Simulation summary

- forsterite (Mg2SiO4) (space group Pnma): BEEF-vdW lattice parameter a 10.359 Å, b 6.064 Å, cell parameter along the c axis 4.811 Å; vs expt.: a = 10.18, b = 5.976, c = 4.746 Å (77 K, diffraction, on the paper's own axes)
- MnP-type platinum monogermanide (space group #62): r2SCAN lattice parameter a 5.777 Å, b 3.712 Å, cell parameter along the c axis 6.125 Å; vs expt.: a = 5.75, b = 3.72, c = 6.11 Å (powder, X-ray diffraction, on the paper's own axes)